Simulation summary

| Formula | Space group | System | measured | Theory | Remark | Result |
|---|---|---|---|---|---|---|
| cubic BaTiO3 | Pm-3m | -2% biaxial strain in the (111) plane | unstrained BaTiO3 (cubic perovskite, Pm-3m): a = 4.012 Å (cubic phase, stable above 393 K), density = 6 g/cm³ (approximate) | GGA-PBE | - | unit-cell edge length a 3.991 Å; D$_{calc}$ 6.097 g cm⁻³; nearest-neighbor distance averaged over all atoms 2.155 Å; smallest first-neighbour distance of titanium 1.995 Å; distance from titanium to the furthest atom in its first coordination sphere 1.995 Å; relative change in the (111) interplanar spacing 1.090 % |
| dyscrasite (Ag$_{3}$Sb) | Pmm2, orthorhombic | - | volume = 18.69 Å³/atom (diffraction) | GGA-PBEsol | - | cell volume per atom 18.9 Å3/atom |
| AgCrO$_{2}$ | C2/m, monoclinic | (100) biaxial strain, ε$_{∥}$ = -3%, ε$_{⊥}$ = 0 | - | GGA-PBEsol | doubtful | electron effective mass 0.70 m₀ |
| BiSbTe$_{3}$ | - | two-dimensional (2D) nanosheet | - | GGA-PBEsol | - | ionisation energy 5.15 eV |
| zinc-blende SnC | - | ε_[110] = +1.6%, uniaxial | - | PBEsol+D3(BJ) | - | cell volume per atom 15.7 Å3/atom |
| LaYAl$_{2}$O$_{6}$ | Imm2, orthorhombic | - | - | AM05 | - | computed electronic band gap 4.15 eV |
| CO$_{2}$ | Pccn, orthorhombic | - | CO2 (Pa-3): volume = 14.82 Å³/atom (150 K, diffraction) | CHGNet 0.3.0 (machine-learned potential) | - | cell volume per atom 8.3 Å3/atom |
| high quartz (SiO$_{2}$) | - | (0001)-plane biaxial strain: +0.5% | - | GGA-PBEsol | - | lowest zone-centre optic mode frequency (negative when imaginary) -56.38 cm-1 |